Calculated properties

orthorhombic Hf$_2$NbO$_8$Zr (space group Pmm2) (+1.2% uniaxial strain along [001]) was studied in MACE-MPA-0 (machine-learned potential), where its volume per atom equals 11.4 A^3/atom.
Y3In4N7 (space group C2/m) (on the lattice of Y3Sc4N7) was studied in r2SCAN, where its mean distance to the closest neighbouring atom equals 2.313 Å and its average In-site bond length (6 nearest neighbors) equals 2.332 Å.
Within HSE03, orthorhombic CuGaO$_6$Sn$_2$ (space group Pmm2) is found to have a maximum local spin moment of 0.059 Bohr magnetons.
YSc4In3N8 (space group Pm) (-2% biaxial strain in the (001) plane) was studied in MACE-MPA-0 (machine-learned potential), where its volume per atom equals 12.1 A^3/atom.
Within PBEsol, rhombohedral ClNSr$_2$ (space group R-3m) (+2% biaxial strain in the (0001) plane) is found to have an elastic strain energy of 6.042 meV atom⁻¹ and a mean in-plane stress σ$_∥$ (positive = tensile) of 2.172 GPa.
monoclinic AgCo$_2$Cu$_3$ (space group Pm) was studied in LDA, where its magnetic moment per atom equals 0.47 μB/atom.
cubic antiperovskite AlLa$_3$N (at 1 GPa) was studied in PBE+D3, where its N(E) within ~0.2 eV of E$_F$ equals 0.529 states/eV per atom.
Within PBEsol, La2TiFeO6 (space group R-3) (-1% biaxial strain in the (0001) plane) is found to have a volume per atom of 11.9 A^3/atom.
Within LDA, SiC3 (space group Pmm2) is found to have a volume per atom of 11.2 A^3/atom.
Within rSCAN, monoclinic Au$_8$BaHfSb$_4$ (space group C2/m) is found to have a N(E) within ~0.4 eV of E$_F$ of 0.381 states/eV per atom.
Within PBEsol, rhombohedral C$_2$CrMo (space group R-3m) (at 9 GPa) is found to have a magnetic moment per atom of 0.41 μB/atom.
hexagonal AlB$_2$N$_3$ (space group P-6m2) (at 6 GPa) was studied in PBE+D3(BJ), where its a equals 2.665 Å, its c-axis lattice parameter equals 17.89 Å, its theoretical density equals 2.736 g/cm3, its mean distance to the closest neighbouring atom equals 1.586 Å, its smallest first-neighbour distance of nitrogen equals 1.538 Å and its longest N bond length in the first coordination shell equals 1.680 Å.
monoclinic CoNi$_2$Ru (space group C2/m) was studied in r2SCAN (remark: doubtful: it includes the strain energy of another functional's geometry), where its E$_{form}$ equals 0.13 eV atom⁻¹.
Within HSE06@PBE, orthorhombic GeO$_6$Si$_2$ (space group C222) is found to have a theoretical E$_g$ of 6.66 eV.
Within HSE03, a sheet of HfSnSe2Te2 (remark: doubtful: this k-mesh is coarse for a metal) is found to have a WF of 5.60 eV.
tetragonal ordered InAs$_{0.5}$Sb$_{0.5}$ (space group P-4m2) was studied in LDA, where its E$_{form}$ equals -0.13 eV atom⁻¹.
Within MACE-MPA-0 (machine-learned potential), rhombohedral Ge$_9$Si$_5$ (space group R3m) (remark: without LO-TO splitting) is found to have an ω$_{max}$(Γ) of 375 cm-1.
Within PBE, β-NaFeO2-type GeN$_2$Zn (-2% biaxial strain in the (001) plane) is found to have a theoretical minimum direct band gap of 1.736 eV. Measurements on unstrained GeN2Zn (Pna21) find a band gap of 3.2 eV (powder, diffuse reflectance at room temperature).
ScYAl2N4 (space group P2/m) was studied in HSE06, where its theoretical E$_g$ equals 1.75 eV.
Within PBEsol, monoclinic ordered In$_{0.5}$Ga$_{1.5}$O$_3$ (space group Cm) is found to have a volume per atom of 11.5 A^3/atom.
monoclinic BIn$_3$N$_4$ (space group Pm) was studied in HSE06, where its theoretical minimum direct band gap equals 0.988 eV.
hexagonal ScSiZn (space group P-6m2) was studied in PET-OMat-S (machine-learned potential), where its volume per atom equals 17.0 A^3/atom.
tetragonal AlLaO$_6$PbTi (space group P4$_2$/mmc) was studied in mBJ (remark: doubtful), where its hole effective mass (harmonic mean over directions) equals 0.984 m0.
A free-standing 2D crystal of C was studied in rSCAN (remark: without LO-TO splitting), where its ω$_{max}$(Γ) equals 1612 cm-1.